Computed values

With LDA, we obtain for a (001)-oriented surface of V₆Mo₂Mn (C2/m) (18.9 Å thick film) (remark: doubtful: it includes the strain energy of another functional's geometry) a surface energy of 3.50 J/m2.

With HSE, we obtain for the (110) surface of Pb2SSe (I41/amd) (8.5 Å film) an electron affinity of 3.15 eV.

Calculations on a (100)-oriented surface of AgCuIn₂Te₄ (I4̄2m) (15.8 Å thick film) with HSE yield a surface energy of 0.64 J/m2.

Calculations on a (111)-oriented film of DyAl₃ (approximately 7 Å thick, with La on the outermost Dy sites) with LDA yield a density of states within about 0.2 eV of the Fermi level of 1.602 states/eV per atom and a largest spin moment on one atom of 4.755 μB.

Measurements on bulk Li3TaO4 (alloy, Fm-3m) find a band gap of 4.65 eV. With HSE, we obtain for a (010)-oriented surface of Li₃TaO₄ (C2/m) (7.6 Å thick film) a calculated band gap of 3.52 eV.

With GGA-PBEsol, we obtain for a (101̄0)-oriented surface of Zr₃Ti₃SiAs₂ (P6̄2m) (6.0 Å thick film) a surface energy of 2.10 J/m2.

With HSE, we obtain for a (101)-oriented surface of Hf₂TiSi₂ (P4/mbm) (11.3 Å thick film) (remark: doubtful: it includes the strain energy of another functional's geometry) a surface energy of 2.54 J/m2.

With LDA, we obtain for the (010) surface of In5As2Sb3 (Cm) (4.5 Å film) an electron affinity of 3.90 eV.

With vdW-DF-cx, we obtain for a (112̄0)-oriented surface of SrCoGe₂ (R3̄m) (8.0 Å thick film) (remark: doubtful) a largest spin moment on one atom of 0.069 μB.

Calculations on Fe3Co7 (P-6m2) with r2SCAN-L (remark: doubtful: it includes the strain energy of another functional's geometry) yield a formation energy of 0.07 eV/atom.

Calculations on a (101̄0)-oriented surface of V₂W₇ (P3̄m1) (3.8 Å thick film) with r²SCAN yield a surface energy of 3.51 J/m2.

Calculations on the neutral Te vacancy in La₂TeH₄ (R3̄m) (calculated in a cell of 49 atoms) with r²SCAN yield a calculated widest gap near the Fermi level of 1.675 eV and a calculated gap between filled and empty levels of 0.508 eV.

With MACE-MPA-0 (machine-learned potential), we obtain for substitutional As on the Sn site in CaCuSn (Pnma) (1-in-8 replacement) a substitution energy of -0.68 eV.

When Zn2In2S5 (R3m) is measured, a = 3.85, c = 46.27 Å (IIIa, 300 K). Calculations on Zn₂In₂S₅ (R3m) with r2SCAN+D3(BJ) yield a lattice constant a of 3.863 Å and a lattice constant c of 45.42 Å.

With v2-sregTM, we obtain for the neutral Pt vacancy in RbKPtTe₂ (Imm2) (calculated in a cell of 40 atoms) a net spin moment of the cell of 1.95 μB and a largest spin moment on one atom of 0.217 μB.

With PBEsol+DMFT, we obtain for corundum-type V2O3 (R-3c) a largest lasting moment of a d shell in the paramagnet of 1.630 μB and a largest instantaneous moment of a d shell of 2.061 μB.